DFT results

When monoclinic NiCu$_{2}$Al$_{2}$ in Cm is calculated with EAM (force field), the lowest optical phonon at the zone centre (negative if imaginary) is 124.3 cm⁻¹.
We ran r2SCAN+D3(BJ) on monoclinic Ag$_{11}$AuSn$_{4}$ in Pm (distant dopant pair) (remark: doubtful) and found that its density of states within about 0.4 eV of the Fermi level is 0.276 states/eV per atom.
We ran rVV10 on Cl on the S site in monoclinic Sb$_{2}$SSeI$_{2}$ in Pm (sublattice concentration 1/4) and found that its lattice constant a is 5.988 Å, its lattice constant b is 4.210 Å, its lattice constant c is 8.054 Å, its mean distance from the doped site to its 3 nearest neighbours is 2.919 Å and its change in volume per atom is -0.901 %.
When Bi6MoO12 in R-3 is calculated with TASK, the calculated widest gap near the Fermi level is 2.564 eV and the calculated gap between filled and empty levels is 2.564 eV.
We ran rVV10 on a neutral S vacancy (next to 2 Ta and 1 W) in TaWS4 in Pmmn (24-atom cell) and found that its density of states within about 0.4 eV of the Fermi level is 0.417 states/eV per atom.
When In on the Ge site in tetragonal HfGeO$_{4}$ in I4$_{1}$/amd (sublattice concentration 1/8) is calculated with r2SCAN meta-GGA, the net spin moment of the cell is 1 μB and the largest spin moment on one atom is 0.129 μB.
When the (100) tetragonal Au$_{2}$Cu$_{2}$Sn surface in P4/mbm (13.8 Å thick layer) is calculated with HSE06 hybrid DFT (remark: doubtful: it includes the strain energy of another functional's geometry), the surface energy is 0.90 J/m2.
When the (110) cubic Fr$_{2}$ScInCl$_{6}$ surface in Fm-3m (15.4 Å thick layer) is calculated with HSEsol, the ionization energy is 6.53 eV.
We ran N12 on a neutral vacancy on the La sublattice (site 2 of 4) in H-type La$_{2}$Si$_{2}$O$_{7}$ (44-atom supercell, elemental reference states) and found that its formation energy is 13.96 eV.
We ran r2SCAN meta-GGA on a neutral Rh vacancy (4-fold site) in Ba2Rh3IrSn4 in P-4m2 (30-atom cell) and found that its density of states within about 0.4 eV of the Fermi level is 0.581 states/eV per atom.
We ran MACE-MPA-0 (machine-learned potential) on the (110) tetragonal YZr$_{4}$Ru$_{5}$ surface in P4/mmm (6.9 Å thick layer) and found that its surface energy is 1.80 J/m2.
We ran rigid-ion Morse (force field) on monoclinic Al$_{2}$O$_{3}$ in C2/c and found that its volume is 11.0 Å³/atom. In experiments on Al2O3 (R-3c), the volume is 8.50 Å³/atom (diffraction).
When the (0001) hexagonal VCo$_{3}$ surface in P6$_{3}$/mmc (6.0 Å thick layer) is calculated with DFT (PBEsol) (remark: doubtful), the mean distance to the nearest neighbour is 2.410 Å, the distance between the film's outermost nuclei is 3.960 Å and the shortest distance between two atoms is 2.380 Å.
When Ge on the P site (site 2 of 2) in monoclinic Ga$_{3}$Al$_{2}$P$_{3}$Sb$_{2}$ in Cm (sublattice concentration 1/9) is calculated with GAM, the calculated widest gap near the Fermi level is 0.855 eV and the calculated gap between filled and empty levels is 0.000 eV.
When the (10-10) surface of LaRh2NiGa4 in R-3m (3.6 Å film) is calculated with BEEF-vdW (remark: doubtful: it includes the strain energy of another functional's geometry), the surface energy is 1.20 J/m2.
We ran DFT (PBEsol) on monoclinic B$_{8}$C$_{4}$SeS$_{3}$ in C2 and found that its formation energy is -0.16 eV/atom.